Simulation summary

| Crystal | Space group | System | Method | Result | measured |
|---|---|---|---|---|---|
| hexagonal Pt₄GeV | P-6m2 | - | DFT-r2SCAN | lattice parameter a 4.354 Å; lattice parameter c 5.536 Å; calculated density 16.52 g/cc; average nearest-neighbor distance 2.574 Å; minimum first-shell distance around V 2.514 Å; maximum first-shell bond length around vanadium 2.852 Å | - |
| tetragonal PbHfO₂S | P4/mmm | 5 GPa | DFT-PBEsol | lattice parameter a 4.058 Å; lattice parameter c 5.019 Å; calculated density 9.035 g/cc; average nearest-neighbor distance 2.293 Å; minimum first-shell distance around O 2.029 Å; maximum first-shell bond length around oxygen 2.029 Å | - |
| hexagonal CsVBr₃ | P6₃/mmc | under biaxial strain of -1.5% in the (0001) plane | DFT-PBEsol | lattice parameter a 7.348 Å; lattice parameter c 6.427 Å; calculated density 4.681 g/cc; average nearest-neighbor distance 2.817 Å; minimum first-shell distance around V 2.602 Å; maximum first-shell bond length around vanadium 2.602 Å | unstrained CsVBr3 (CsNiCl3 type, P63/mmc): a = 7.56, c = 6.32 Å |
| trigonal ordered Ga₀.₅Al₀.₅BN₂ | P3m1 | - | DFT-PBEsol | lattice parameter a 2.862 Å; lattice parameter c 9.453 Å; calculated density 4.318 g/cc; average nearest-neighbor distance 1.646 Å | - |
| monoclinic Co₃NiSi₈ | C2/m | under biaxial strain of +3% in the (100) plane | DFT-PBEsol | lattice parameter a 12.27 Å; unit-cell edge length b 3.877 Å; lattice parameter c 6.714 Å; calculated density 4.869 g/cc; average nearest-neighbor distance 2.300 Å; minimum first-shell distance around Co 2.281 Å | - |
| triclinic GdCuW₂O₈ | P-1 | - | PBE+U | lattice parameter a 7.156 Å; unit-cell edge length b 7.387 Å; lattice parameter c 7.484 Å | a = 7.15 Å (structure determination, on the paper's own axes) |
| BaGdBr5 | C2/c | - | PBE+U | lattice parameter a 5.920 Å; unit-cell edge length b 20.51 Å; lattice parameter c 7.296 Å; conventional unit cell angle β 93.60 ° | - |
| Y2TaNbO8 | Immm | at 20 GPa | DFT-PBE | lattice parameter a 6.353 Å; unit-cell edge length b 6.747 Å; lattice parameter c 6.864 Å; calculated density 6.543 g/cc; average nearest-neighbor distance 1.986 Å; minimum first-shell distance around Ta 1.919 Å | - |